Calculated properties

crystal  symmetry  case  functional  remark  result  experiment
NbTa₂HfC₄  Pmmm  -  PET-OMAD-S (machine-learned potential)  -  bulk modulus 280 GPa  -
ScVO4  Cmcm  -  r²SCAN  -  volume 13.1 Å³ per atom  ScVO4 (I41/amd): volume 11.79 Å³/atom (296 K, diffraction)
Fr2Ga2As2O  C2/m  -  HSE  -  computed band gap 1.54 eV  -
Ge₇C  Amm2  +0.8% biaxial strain in the (001) plane  r²SCAN  -  lattice constant a 3.865 Å; lattice constant b 7.727 Å; lattice constant c 10.80 Å; density 5.356 g/cm³; mean distance to the nearest neighbour 2.246 Å; shortest distance from C to its first shell of neighbours 2.088 Å  -
HSbS₂  C2/m  -  HSE06+D3(BJ)  -  computed band gap 1.88 eV  -
Cd4HgSeTe4  I-4  +2.4% uniaxial strain along [110], other dimensions held  r²SCAN  without LO-TO splitting  top optical phonon 164 cm⁻¹  -
manganese disilicide  P6₂22  -  HSE  -  computed band gap 0.00 eV  -
In₂Sb₂SeSTe₄  Cm  -  HSE06+D3(BJ)  -  energy of mixing from InSbSeTe2 and InSbSTe2 in the C2/m structure 4.049 meV/atom  -
WNb₃B₄  Cm  -  r²SCAN+SOC  -  energy of formation -0.75 eV per atom  -
Ge₃Sn₃C₂  Cm  -  r²SCAN  -  density of states within about 0.2 eV of the Fermi level 0.107 states/eV per atom  -
spinel cadmium indate  -  -1.2% biaxial strain in the (111) plane  MACE-MPA-0 (machine-learned potential)  -  energy relative to the unstrained cell 2.889 meV/atom; mean in-plane stress, positive in tension -2.714 GPa  -
PtCuCo₂W₂Ti₂  Fmmm  -  SevenNet-l3i5 (machine-learned potential)  doubtful: it relaxed to a cell whose proportions differ from the given one's by over 8%  transverse speed of sound in a polycrystal 2.321 km/s; elastic Debye temperature 324.2 K  -